Calculated properties

compound  symmetry  system  method  remark  result  expt.
VSnAs2Cl2  P2/m  at 2 GPa  r2SCAN meta-GGA  -  DOS within ~0.2 eV of EF 0.493 states/eV per atom; spin polarisation near the Fermi level 35.52 %; maximum local spin moment 1.341 Bohr magnetons  -
potassium tetrafluoroaluminate  I4̄m2, #119  -  DFT-LDA  -  B0 36 GPa  -
TlGaSSe  P6̄m2, #187  uniaxial ε_[112̄0] = +3%, ε⊥ = 0  rVV10  -  strain energy 4.615 meV per atom; uniaxial normal stress (compression negative) 1.762 GPa  -
ZnGa2GeO6  I4/m  -  GGA-PBE  -  calculated band gap 0.39 eV  -
K3CuCr2O8  P-3m1  -  PBE+U  doubtful  orientationally averaged effective hole mass (harmonic average) 7.215 m_0  -
SnSiGe2  R3m  -  vdW-DF2  without LO-TO splitting  ω_max(Γ) 330 1/cm  -
Sn4CuAu3  P-3m1  -  PBE+D3  -  density of states at the Fermi level 0.345 states/eV per atom  -
WC-type MoN  P-6m2  -  r2SCAN meta-GGA  -  cell volume per atom 10.1 A^3/atom  MoN (P63mc): volume 10.01 Å³/atom (diffraction)